Simulation summary

rock-salt NaCl (space group Fm-3m), -0.8% uniaxial strain along [110]
functional: HSE06@PBE
theoretical energy gap: 6.48 eV
measured: unstrained NaCl (Fm-3m): band gap = 8.6 eV (298 K)

NaInO2 (space group R-3m)
functional: PET-OMAD-S (machine-learned potential)
remark: without LO-TO splitting
highest-frequency Γ mode without LO–TO splitting: 466 cm^-1

Ag7 Li1 (space group Fm-3m, cubic)
functional: GFN1-xTB (tight binding)
G_VRH: 21.30 GPa
Young's modulus (Voigt–Reuss–Hill average): 59.42 GPa
C11: 112.3 GPa
C12: 85.38 GPa
C44: 28.93 GPa
ν_H: 0.395

6H-carborundum (space group P6₃mc, hexagonal), +2.4% equibiaxial strain in (11-20), other strain components zero
functional: PET-OMAD-S+D3(BJ) (machine-learned potential)
E(ε) − E(0): 19.84 meV atom⁻¹
avg. in-plane stress (+ = tension): 12.45 GPa

AlB2-type yttrium diboride, ε_[11-20] = -1%, uniaxial
functional: LDA
atomic volume: 11.5 Å3/atom
measured: unstrained YB2 (P6/mmm): volume = 12.12 Å³/atom (diffraction)

zincblende boron monophosphide (space group F-43m, cubic), shear strain of +2.25% between the [110] and [001] directions
functional: PBEsol
remark: doubtful
CBM effective mass: 0.31 m₀
measured: unstrained BP (zincblende, F-43m): electron mass = 0.67 m_e (300 K)

fluorite-type copper dialuminide
functional: PBEsol
ρ: 4.155 g/cm3
average nearest-neighbor distance: 2.480 angstrom
unit-cell edge length a: 5.727 angstrom
mean bond length between the Cu site and its 8 nearest neighbours: 2.480 angstrom
measured: CuAl2 (θ, tetragonal, I4/mcm): density = 4.34 g/cm³

Al2 Pt1 Ti1 (space group P3m1, trigonal)
functional: PET-MAD-S 1.6 (machine-learned potential)
G_VRH: 55.06 GPa
Young's modulus (Voigt–Reuss–Hill average): 144.2 GPa
C11: 178.8 GPa
C12: 92.77 GPa
C13: 79.83 GPa
C33: 293.6 GPa